Benchmark for BiBr3 (P21/c)

Formation energy: calculated: r2SCAN+rVV10 -0.799 eV/atom; HSE06+D3 -0.751 eV/atom; r2SCAN+D4 -0.803 eV/atom | lab: -276 kJ/mol, or -0.715 eV per atom (formation enthalpy, at 298 K); -264 kJ/mol, or -0.684 eV/atom (formation enthalpy); -276.1 kJ/mol, or -0.7154 eV/atom (formation enthalpy, 298 K); -63 kcal/mol, or -0.683 eV/atom (formation enthalpy, 298 K)
Cohesive energy: calculated: r2SCAN+rVV10 2.55 eV/atom | lab: 1.96 eV per atom (heats of formation)
Density: calculated: PBE+D3(BJ) 5.224 g/cm³; r2SCAN+rVV10 5.94 g/cm³; r2SCAN+D4 5.7 g/cm³; HSE06+D3 6.2 g/cm³ | lab: 5720 kg/m³, or 5.72 g/cm³ (298 K); 5.604 g/cm³ (specific gravity of crystals); 5.6 g/cm³; 5.7 g/cm³ (298 K)